DFT results

When SnO [Pnma] is calculated with rev-vdW-DF2, the bulk modulus K is 18 GPa. In experiments on SnO (P4/nmm), the bulk modulus is 35 GPa (powder, energy-dispersive X-ray diffraction under pressure).

When SrMg5 [P6/mmm] is calculated with SevenNet-l3i5 (machine-learned potential) (remark: without LO-TO splitting), the highest phonon wavenumber at q = 0 (without LO–TO splitting) is 235 cm-1.

We ran MACE-MPA-0 (machine-learned potential) on Sr4PdCu3 [Pmm2] (remark: without LO-TO splitting) and found that its highest phonon wavenumber at q = 0 (without LO–TO splitting) is 150 cm-1.

When MgZn4O5 [Immm] is calculated with r2SCAN, the formation energy per atom is -1.86 eV atom⁻¹.

We ran PBEsol on orthorhombic Al$_{3}$InSbAs$_{3}$ [Pmm2] and found that its bulk modulus K is 63 GPa.

When tetragonal Ni$_{4}$CoMn$_{3}$ [P4/mmm] (+3% (001) biaxial strain, out-of-plane dimension fixed) is calculated with PBEsol, the mean nearest-neighbour (NN) spacing is 2.495 Å, the minimum first-shell distance around Co is 2.491 Å and the maximum first-shell Co–neighbour separation r$_{max}$ is 2.497 Å.

When triclinic C$_{10}$H$_{8}$Br$_{2}$F$_{2}$N$_{2}$Pd [P$\bar{1}$] (under an applied pressure of 0.5 GPa) is calculated with rVV10, the theoretical minimum direct band gap is 2.309 eV.

When SrFeAlSe4 [P4/nbm] is calculated with PBEsol+SOC, the total magnetic moment per atom is 0.68 μ_B/atom.

When K2NaUCl6 [Fm-3m] is calculated with PBEsol+SOC (remark: doubtful: the gap is so narrow that the bands may be crossed or inverted), the theoretical E$_{gap}$ is 0.12 eV.

When trigonal Zn$_{4}$Hg$_{3}$CdTe$_{8}$ [P3m1] is calculated with Stillinger-Weber (force field) (remark: without LO-TO splitting), the highest phonon wavenumber at q = 0 (without LO–TO splitting) is 269 cm-1.

We ran SOGGA11-X on cubic Hg$_{4}$STe$_{3}$ [P$\bar{4}$3m] (biaxial ε$_{∥}$ = -1.5%, (001) plane) and found that its theoretical E$_{gap}$ is 1.30 eV.

We ran TM on orthorhombic WNbTa$_{2}$Se$_{8}$ [Pmm2] (remark: doubtful: it includes the strain energy of another functional's geometry) and found that its formation energy per atom is -0.80 eV atom⁻¹.

We ran PBEsol on D019 Fe3Ge [P63/mmc] and found that its N(E) within ~0.2 eV of E$_{F}$ is 0.721 states/eV per atom, its spin polarization near the Fermi level is -27.85 %, its largest atomic spin magnetic moment is 2.079 Bohr magnetons, its magnetocrystalline anisotropy energy (positive for an easy axis) is -0.010 meV per atom, its uniaxial magnetocrystalline anisotropy constant K$_{u}$ (positive for easy axis) is -0.140 MJ/m³ and its μ$_{orb}$ of the most magnetic element is 0.050 Bohr magnetons. Experiment gives it an ordered moment of 2 μB (hexagonal kagome, Mn3Sn type, for Fe).

When triclinic C$_{20}$H$_{14}$N$_{4}$ [P$\bar{1}$] (under an applied pressure of 1.5 GPa) is calculated with rVV10 (remark: doubtful), the conduction-band effective mass is 1.70 m_e.

We ran r2SCAN+D3(BJ) on triclinic C$_{10}$H$_{4}$Cl$_{2}$N$_{2}$S [P$\bar{1}$] (under an applied pressure of 3 GPa) and found that its theoretical minimum direct band gap is 1.323 eV.

We ran PBEsol+D3(BJ) on monoclinic H$_{3}$PS$_{4}$ [Cm] and found that its conduction-band effective mass is 1.21 m_e.